Calculated properties

Within PBEsol, rocksalt HfN (Fm3̄m) (+1.5% biaxial strain parallel to (001)) is found to have a calculated energy gap of 0.00 eV. As measured, unstrained HfN (Fm-3m) has a band gap of 0 eV (a metal, no gap).
LaSnAlTiO6 (F-43m) (-3.6% uniaxial strain along [001], other dimensions held) was studied in HSE06, where its calculated energy gap equals 2.65 eV.
Within r2SCAN+rVV10, NiRuSi₂ (P2₁) is found to have a calculated energy gap of 0.00 eV.
Pd₂LaSi₂ (I4/mmm) (+0.75% biaxial strain parallel to (001)) was studied in PBE, where its calculated energy gap equals 0.00 eV. Experimentally, unstrained Pd2LaSi2 (I4/mmm) has a band gap of 0 eV (a metal, no gap).
Within rev-vdW-DF2, AgIn2 (I4/mmm) (started as Fmmm) is found to have a calculated energy gap of 0.00 eV. Experimentally, AgIn2 (C16, I4/mcm) has a band gap of 0 eV (a metal, no gap).
PtTiSi (F4̄3m) (-1.6% biaxial strain parallel to (001)) was studied in revPBE, where its calculated energy gap equals 0.81 eV.
4Hb-TaSe₂ (P6₃/mmc) (-3.6% biaxial strain parallel to (0001)) was studied in PBE, where its calculated energy gap equals 0.00 eV. When unstrained TaSe2 (phase not stated) is measured, the band gap is 0 eV (a metal, no gap).
W₂VTiN₂ (C222) was studied in PBEsol, where its calculated energy gap equals 0.00 eV.